Simulation summary

DFT-PBEsol gives Cd2InVO6 (space group C2/m) a unit-cell parameter a of 9.367 Å, a unit-cell parameter b of 5.565 Å, a cell length c of 5.405 Å, a crystallographic density D_x of 6.946 g/cm3, an average nearest-neighbor distance of 1.965 Å and a β (conventional cell) of 124.3 °.
GW (G₀W₀@PBEsol) gives Al4PAs2Sb (space group R3m) (uniaxial [0001] strain of +1%) a computed min. direct gap of 1.609 eV.
DFT-PBEsol predicts that RuFeCTe (space group Pmn21) (remark: not the ground state) has a mean atomic volume of 14.7 Å^3/atom.
DFT-PBE predicts that vanadium diselenide (space group P-3m1) has an electronic density of states near the Fermi level (within about 0.2 eV) of 0.551 states/eV per atom, a spin polarisation of the electronic states near the Fermi level of -1.46 % and a largest atomic spin magnetic moment of 0.753 μ_B.
GFN1-xTB (tight binding) predicts that epsilon-cobalt monosilicide (8 GPa) has a mean atomic volume of 11.1 Å^3/atom.
DFT-PBE gives Sc2PbTiO6 (space group Pmn21) a harmonic mean of the directional hole effective masses of 1.685 m_0.
DFT-PBE gives layered perovskite strontium orthotitanate a crystallographic density D_x of 4.883 g/cm3, an average nearest-neighbor distance of 2.126 Å, a unit-cell parameter a of 3.924 Å, a cell length c of 12.68 Å and a mean bond length between the Ti site and its 6 nearest neighbours of 1.976 Å. In the lab, Sr2TiO4 (I4/mmm) shows a density of 4.7 g/cm³ and a = 3.884, c = 12.6 Å (K2MgF4 type).
PBE+D3(BJ) predicts that 1T-hafnium diselenide (+1.5% (0001) biaxial strain) has a mean atomic volume of 24.8 Å^3/atom.
DFT-PBE predicts that K2IrMoO6 (space group P4/mmm) has a magnetization M of 0.07 Bohr magnetons per atom.
revPBE gives WPdSi (space group I4mm) an electronic density of states near the Fermi level (within about 0.2 eV) of 0.924 states/eV per atom and a Fermi-surface average of v_F of 3.182 10⁵ m/s.
DFT-r2SCAN predicts that SrFe2Ta2O9 (space group Cmc21) has a magnetization M of 0.00 Bohr magnetons per atom.
r2SCAN+rVV10 gives Be3CdO4 (space group I-42m) a harmonic mean of the directional hole effective masses of 2.244 m_0.
DFT (LDA) gives Cd2BiBr (space group P-6m2) (constrained to the Mn2BiBr lattice) a N(E_F) of 0.353 states/eV per atom and a Fermi-surface average of v_F of 6.865 10⁵ m/s.
DFT-PBEsol gives Nb2MnB2 (space group P4/mbm) (↑↓↑↓ spin stacking of (100) planes) a magnetization M of 0.00 Bohr magnetons per atom.
LCBOP (force field) predicts that lonsdaleite (carbon) (space group P63/mmc) (+1.6% (0001) biaxial strain) has a mean atomic volume of 5.9 Å^3/atom. When unstrained C (P63/mmc) is measured, the volume is 5.66 Å³/atom (diffraction).
DFT-PBEsol gives Eu2CrMnSb4 (space group Imm2) (remark: doubtful) a magnetization M of 0.06 Bohr magnetons per atom.
LAK gives tetragonal BFO (constrained to the BiRuO3 lattice) a magnetization M of 0.98 Bohr magnetons per atom. In experiments on BiFeO3 (perovskite), the saturation moment per atom is 0.01 μB (in a saturating field, 5 K, weak ferromagnetism of canted antiferromagnet, epitaxial film, SQUID magnetometry).
DFT-r2SCAN gives MgAl2SnO6 (space group R32) a conduction-band effective mass of 0.36 m_0.
DFT-PBEsol predicts that wurtzite gallium(III) arsenide has a crystallographic density D_x of 5.299 g/cm3, an average nearest-neighbor distance of 2.448 Å, a unit-cell parameter a of 3.990 Å, a cell length c of 6.577 Å and a mean bond length between the As site and its 4 nearest neighbours of 2.451 Å. Experiment gives it a = 3.989, c = 6.564 Å (powder). Experiment gives GaAs (F-43m) a density of 5.318 g/cm³ (298 K).
DFT-PBEsol predicts that Ni2CoSn (space group Fm-3m) has a crystallographic density D_x of 9.743 g/cm3, an average nearest-neighbor distance of 2.537 Å, a unit-cell parameter a of 5.859 Å and a mean bond length between the Co site and its 8 nearest neighbours of 2.537 Å.
DFT-r2SCAN predicts that FeAsI (space group Pmn21) has a softest optical mode frequency at q = 0 (negative if unstable) of 103.5 cm^-1.
DFT-r2SCAN gives a 2D slab of SnMgO2 (in-plane ε_xx = ε_yy = -2%) an average nearest-neighbor distance of 2.008 Å, a geometric thickness (center to center of the outermost atoms) of 6.953 Å and a d_min(O–first shell) of 1.943 Å.
PBE+D3(BJ) predicts that Bi3Se4 (space group R-3m) (uniaxial [11-20] strain of +1.6%) has a computed electronic band gap of 0.00 eV.
DFT-r2SCAN gives CaB2CrO6 (space group R-3) a magnetization M of 0.20 Bohr magnetons per atom.